{"formula": "tetragonal Hf₅Co₄Ni", "sg": "P4/mmm", "xc": "PET-OMat-S (machine-learned potential)", "volume per atom [Å3/atom]": 15.8}
{"formula": "Pt2HgSe3", "sg": "P-3m1", "xc": "DFT (PBEsol)", "volume per atom [Å3/atom]": 20.7, "observed": "Pt2HgSe3 (C2/m): volume = 23.82 Å³/atom (diffraction)"}
{"formula": "cubic Ru₂P", "sg": "Fm-3m", "xc": "DFT (PBE)", "volume per atom [Å3/atom]": 14.2, "observed": "Ru2P (Pnma): volume = 13.09 Å³/atom (diffraction)"}
{"formula": "rhombohedral PbSnCl₄", "sg": "R-3m", "xc": "MACE-MPA-0 (machine-learned potential)", "volume per atom [Å3/atom]": 28.8}